Simulation summary

We ran GGA-PBE on Mg3CdSeS3 (Pmm2, No. 25) and found that its theoretical E_gap is 2.08 eV. When Ta4Nb2N3 (C2/m) is calculated with SevenNet-0 (machine-learned potential), the polycrystalline shear modulus in the Voigt-Reuss-Hill approximation is 87.91 GPa, the modulus of elasticity (Hill average) is 240.2 GPa and the Hill-averaged Poisson ratio is 0.366. We ran PW91 on the (110) surface plane of cubic strontium fluoride (10.2 Å film) (remark: doubtful: it includes the strain energy of another functional's geometry) and found that its surface energy σ is 0.53 J/m^2. As measured, SrF2 (fluorite, Fm-3m) has a surface energy of 0.356 J/m² (controlled cleavage). When VNbTi2O8 (P1, No. 1) is calculated with r²SCAN (remark: doubtful: the moment doesn't fit the electron count, so bands are partly filled on this k-mesh), the highest spin magnetic moment among all atomic sites is 1.199 μB. When the (11-20) surface plane of Al5P3N2 (R3m, No. 160) (5.4 Å film) is calculated with HSE, the E_vac − E_VBM is 5.79 eV. When RuAg2 (Fm-3m) is calculated with PET-OMat-S (machine-learned potential), the V/N is 20.2 Å³ per atom. We ran MACE-MPA-0 (machine-learned potential) on a B_i[0] center in L12 Ni3Pt (32-atom cell, Ni-rich) and found that its formation energy E_f is -0.14 eV. When the (11-20) surface of InGaBAs3 (P3m1) (7.8 Å film) is calculated with GGA-PBEsol, the E_vac − E_VBM is 4.98 eV. When the (11-20) surface plane of Al4TiLa (P6/mmm, No. 191) (6.7 Å film) is calculated with GGA-PBE, the average DOS within approximately ±0.2 eV of the Fermi level is 0.667 states/eV per atom. We ran AM05 on an In_Y[0] center in AuCu3-type In3Y (Pm-3m, No. 221) (32-atom cell) (remark: doubtful) and found that its average DOS within approximately ±0.4 eV of the Fermi level is 0.416 states/eV per atom. We ran GGA-PBE on MgZnCdHgSe4 (Pm) and found that its average distance from Cd to its 4 nearest neighbors is 2.678 Å and its average distance from Zn to its 4 nearest neighbors is 2.510 Å. We ran GGA-PBEsol on the (010) surface of Ga3Al2As5 (Cm) (6.0 Å film) and found that its E_vac − E_VBM is 5.18 eV. When the (11-20) surface plane of Pb2SSe (R-3m, No. 166) (8.5 Å film) is calculated with GGA-PBEsol, the EA is 3.54 eV. We ran GGA-PBE on a V_Pb[0] center in PbAg (Pm-3m, No. 221) (32-atom cell) and found that its average DOS within approximately ±0.4 eV of the Fermi level is 0.369 states/eV per atom. We ran GGA-PBE on ScAl3N4 (Pmm2) and found that its theoretical largest gap near E_F is 2.641 eV and its theoretical E_gap (HOMO-LUMO) is 2.641 eV. When a Nb_Pb[0] center in NbAlPb2O6 (Pm, No. 6) (30-atom cell) is calculated with GGA-PBEsol (remark: doubtful: the moment doesn't fit the electron count, so bands are partly filled on this k-mesh), the total magnetization of the cell is 1.84 μB and the highest spin magnetic moment among all atomic sites is 0.776 μB. When a Pb_Ga center (site 2 of 4) in Ga4TeSe2S (P3m1, No. 156) (1 in 16) is calculated with PBE+D3(BJ) (remark: doubtful: the moment doesn't fit the electron count, so bands are partly filled on this k-mesh), the total magnetization of the cell is 0.724 μB and the highest spin magnetic moment among all atomic sites is 0.077 μB. We ran GGA-PBE on a Si_Ti[0] center (site 2 of 3) in Ti3NbSi4 (Pmmm, No. 47) (32-atom cell) and found that its average outward displacement of the defect's nearest neighbors is 0.029 Å and its maximum atomic displacement in the host lattice is 0.278 Å. When an Al_Ge center (4-fold site) in Ge2Si3C3Sn2 (P3m1, No. 156) (25% Al) is calculated with WC, the average DOS within approximately ±0.4 eV of the Fermi level is 0.116 states/eV per atom. We ran RPBE on the (100) surface of HfO2 (Pca21) (5.2 Å film) and found that its E_vac − E_VBM is 7.24 eV. We ran PET-OMat-S (machine-learned potential) on In2Al2AsPBi2 (Cmm2, No. 35) and found that its energy of mixing ΔE_mix (reference states: InAlAsBi and InAlPBi, both in space group Pmm2) is 0.562 meV/atom. When the (001) surface plane of B-tantalum(V) oxide (8.0 Å film) is calculated with SCAN, the EA is 5.32 eV. When Ta2O5 (phase not stated) is measured, the electron affinity is 3.3 eV. When Zn6As2PBr3 (P1) is calculated with HSEsol (remark: doubtful: it includes the strain energy of another functional's geometry), the energy of mixing ΔE_mix (reference states: Zn2AsBr and Zn2PBr, both in space group P2) is -2.391 meV/atom. When Ni2CoFe (Pmmm, No. 47) is calculated with EAM (force field), the polycrystalline shear modulus in the Voigt-Reuss-Hill approximation is 64.42 GPa, the modulus of elasticity (Hill average) is 170.7 GPa, the Hill-averaged Poisson ratio is 0.325, the longitudinal sound velocity v_l (polycrystalline) is 5.352 km s⁻¹, the speed of sound (shear waves, polycrystal) is 2.726 km s⁻¹ and the Θ_D (elastic) is 407.4 K. When Ga3AlN4 (Cm) is calculated with GGA-PBEsol, the shortest nearest-neighbor distance is 1.898 Å. We ran GGA-PBEsol on a (100) film of MgBaGe (about 12 Å thick, with Ag for the outermost Mg) and found that its average DOS within approximately ±0.2 eV of the Fermi level is 0.603 states/eV per atom. We ran GGA-PBEsol on a V_P[0] center in Ga5P2As3 (Cm, No. 8) (30-atom cell, from the pure elements) (remark: doubtful: it relaxed to a cell whose proportions differ from the given one's by over 8%) and found that its formation energy E_f is 3.27 eV. When SnSTe (P3m1, No. 156) is calculated with PBE+D3(BJ), the average DOS within approximately ±0.4 eV of the Fermi level is 0.376 states/eV per atom. We ran LDA on a sheet of TiSnS2Se2 (P2/m) (1 layer) and found that its energy of cleavage is 0.23 J/m^2. We ran HSEsol on the (11-20) surface plane of SnPbSSe (R3m, No. 160) (8.4 Å film) and found that its theoretical minimum direct band gap is 1.532 eV. We ran LDA on the (010) surface plane of TaNSe (P21/c, No. 14) (5.7 Å film) and found that its theoretical minimum direct band gap is 0.410 eV. We ran LDA on a V_O[0] center (3-fold site) in baddeleyite (zirconium oxide) (24-atom cell) and found that its theoretical largest gap near E_F is 2.903 eV and its theoretical E_gap (HOMO-LUMO) is 0.445 eV. Experimentally, undoped ZrO2 (P21/c) has a band gap of 5.5 eV.